crystal & space group & system & functional & remark & result & experiment \\
\hline
ordered Sb$_2$Se$_{1.5}$Te$_{1.5}$ & Cm & 2D sheet, 1L & LDA & - & computed direct band gap 0.919 eV & - \\
Mg$_3$Lu(111) slab & Pm-3m & 5.2 Å thick & LDA & - & specific surface energy 0.92 J m⁻² & - \\
B1 ZrN(110) slab & - & 6.4 Å thick & PBEsol & - & specific surface energy 2.95 J m⁻² & - \\
KTlI$_2$(110) slab & P4/mmm & 6.1 Å thick & PBE & - & IP 5.33 eV & - \\
In2PSb & P3m1 & - & PET-OMAD-S (machine-learned potential) & - & G$_{VRH}$ 20.65 GPa; VRH-averaged elastic modulus E 54.44 GPa; elastic stiffness coefficient c$_{11}$ 78.14 GPa; elastic stiffness coefficient c$_{12}$ 39.29 GPa; elastic stiffness coefficient c$_{13}$ 28.87 GPa; elastic stiffness coefficient c$_{33}$ 99.55 GPa & - \\
ferroelectric LiTaO3 & R3c & (11-20) surface, 10.3 Å film & PBEsol & - & electron affinity χ 3.34 eV & - \\
CaF2-type PtAl$_2$(110) slab & - & 12.6 Å thick & rSCAN & doubtful: it includes the strain energy of another functional's geometry & specific surface energy 1.41 J m⁻² & - \\
C15 TaCo2 & Fd-3m & Mo substituting for Ta, 12.5% Mo & PBE & doubtful & net spin magnetisation per cell 5.039 μ_B & - \\
AsPTe3 & C2/m & sheet, 2 layers & PBE+D3(BJ) & - & IP 4.42 eV & - \\
Hf$_2$Al$_3$ & Fdd2 & neutral interstitial Al, supercell size: 30 atoms & WC & - & electronic DOS in a window of about ±0.4 eV centered on the Fermi energy 0.438 states/eV per atom & - \\
CuAgTl2Sn4P8 & C2 & - & PBEsol & - & mixing energy relative to CuTlSn$_2$P$_4$ and AgTlSn$_2$P$_4$ in the I-4 structure 3.866 meV/atom & - \\
ZrWN$_2$ & P-6m2 & - & PBEsol & - & cell volume per atom 12.6 Å^3/atom & - \\
BaRhAgAs$_2$ & I-4m2 & - & PBE & - & a 4.424 angstrom; c lattice constant 11.70 angstrom; ρ 7.219 g/cc; avg. NN distance r$_{NN}$ 2.767 angstrom; smallest interatomic separation 2.580 angstrom & - \\
SrCu$_2$Ge$_2$ & I4/mmm & - & PBEsol & - & a 4.200 angstrom; c lattice constant 10.14 angstrom & a = 4.28, c = 10.31 Å \\
orthorhombic GeS & Pnma & 2D sheet, 1L & PBE0@PBE & - & computed energy band gap 2.94 eV & GeS (Pnma): band gap = 1.6 eV (nanostructure, 60 layers, absorption edge) \\
GeHf$_5$N$_8$ & I-4 & neutral H in an interstitial position, 28-atom supercell, referenced to the pure elements & LDA & doubtful: it includes the strain energy of another functional's geometry & formation energy E$_f$ 0.24 eV & - \\
SiO$_2$(010) slab & Pna2$_1$ & 7.1 Å thick & PBE & - & electron affinity χ 4.45 eV & SiO2 (amorphous): electron affinity = 0.9 eV (300 K, approximate) \\
IrPtCoAl$_3$(110) slab & P4mm & 6.1 Å thick & PBEsol & - & E$_{vac}$ − E$_F$ 4.95 eV & - \\
ordered Hf$_{0.5}$Zr$_{0.5}$O$_2$ & Pmmn & - & MACE-MPA-0 (machine-learned potential) & - & cell volume per atom 11.5 Å^3/atom & - \\
TaMoS$_4$ & P-6m2 & neutral Mo on the Ta site, 24-atom supercell, referenced to the pure elements & PBE+D3(BJ) & - & formation energy E$_f$ 0.43 eV & - \\
ordered Sc$_{0.5}$In$_{0.5}$N & R-3m & - & r2SCAN+D3(BJ) & - & elastic stiffness coefficient c$_{13}$ 102.8 GPa; elastic stiffness coefficient c$_{33}$ 385.8 GPa; elastic stiffness coefficient c$_{44}$ 97.44 GPa; ν (Hill average) 0.252; polycrystalline longitudinal elastic wave velocity v$_l$ 7.476 km s⁻¹; transverse elastic wave velocity in the polycrystal 4.303 km s⁻¹ & - \\
CoZn(10-10) slab & P6/mmm & 15.5 Å thick & PBE & - & E$_{vac}$ − E$_F$ 4.55 eV & - \\
LiInTe$_2$(11-20) slab & P3m1 & 4.6 Å thick & PBE & - & IP 5.78 eV & - \\
ScInO$_3$ & R3c & - & SevenNet-l3i5+D3(BJ) (machine-learned potential) & - & heat of formation -2.61 eV/atom & - \\